When cubic KMnCl3 (-1% biaxial strain in the (111) plane) is calculated with r²SCAN, the mean atomic volume is 25 Å3/atom.
When Sr6AlInO2 (space group Fm-3m) is calculated with PET-MAD-S 1.6 (machine-learned potential), the mean atomic volume is 28 Å3/atom.
We ran r²SCAN on Ni12MgSi3 (space group P4/mmm) and found that its mean atomic volume is 11 Å3/atom.
We ran r²SCAN on TaRu7 (space group Fm-3m) and found that its mean atomic volume is 14 Å3/atom.
We ran HSE12s on ScPd2Ga4 (space group R-3m) (-1% uniaxial strain along [11-20]) and found that its mean atomic volume is 17 Å3/atom.
Measurements on unstrained AuSn4 (Aea2) find a volume of 24.84 Å³/atom (diffraction). We ran r²SCAN on η-AuSn4 (space group Ccce) (+2% biaxial strain in the (001) plane) and found that its mean atomic volume is 26 Å3/atom.
In experiments on unstrained GaSe (P63/mmc), the volume is 24.24 Å³/atom (diffraction). When 3R-GaSe (+2.4% uniaxial strain along [1-100]) is calculated with rev-vdW-DF2, the mean atomic volume is 25 Å3/atom.
When In5SnSb2AsTe (space group P1) (+3% biaxial strain in the (001) plane) is calculated with r²SCAN, the mean atomic volume is 35 Å3/atom.
When C8H26Al2N4 (space group P-1) is calculated with SevenNet-0+D3(BJ) (machine-learned potential), the mean atomic volume is 8 Å3/atom.
When Sc2In2Al3N7 (space group Cm) (-2.4% uniaxial strain along [010]) is calculated with r²SCAN, the mean atomic volume is 10 Å3/atom.
When NiCdC6N6 (space group Fm-3m) is calculated with MACE-MPA-0 (machine-learned potential), the mean atomic volume is 22 Å3/atom.
We ran rVV10 on Nb2Mo3Se10 (space group Cm) and found that its mean atomic volume is 22 Å3/atom.
When FeTi2Ga2 (space group P4/mbm) is calculated with PBEsol, the mean atomic volume is 15 Å3/atom.
When Zr3Ti2Si3 (space group Cmcm) (+1% biaxial strain in the (100) plane) is calculated with r²SCAN, the mean atomic volume is 18 Å3/atom.
When Zr5Ti3Co2Ag6 (space group I4mm) (at 2.5 GPa) is calculated with PET-OMat-S (machine-learned potential), the mean atomic volume is 18 Å3/atom.
When Y3Pd2Al (space group P4/mmm) is calculated with PBEsol, the mean atomic volume is 21 Å3/atom.
When ordered PtGe0.5Sn0.5 (space group Amm2) is calculated with PBEsol, the mean atomic volume is 19 Å3/atom.
When Cd3Pb3S2Se4 (space group P3m1) is calculated with SevenNet-0 (machine-learned potential), the mean atomic volume is 33 Å3/atom.
When Hf2Sn3S6Se4 (space group P3m1) (at 1 GPa) is calculated with HSE06+D3, the mean atomic volume is 23 Å3/atom.
We ran LDA on CoAgCu2Al6 (space group P3m1) and found that its mean atomic volume is 14 Å3/atom.
When TiPtSe2Te2 (space group P3m1) (-1.5% uniaxial strain along [1-100]) is calculated with r²SCAN+D3(BJ), the mean atomic volume is 25 Å3/atom.
Measurements on C2HgN2 (I-42d) at ambient pressure find a volume of 20.64 Å³/atom (diffraction). When C2HgN2 (space group I-42d) (at 6 GPa) is calculated with rev-vdW-DF2, the mean atomic volume is 16 Å3/atom.
We ran MS-B86bl on Ba5Bi2OSe (space group P4/mmm) and found that its mean atomic volume is 39 Å3/atom.
We ran HSE06 on Cs2Ca2PAs (space group P4mm) and found that its mean atomic volume is 36 Å3/atom.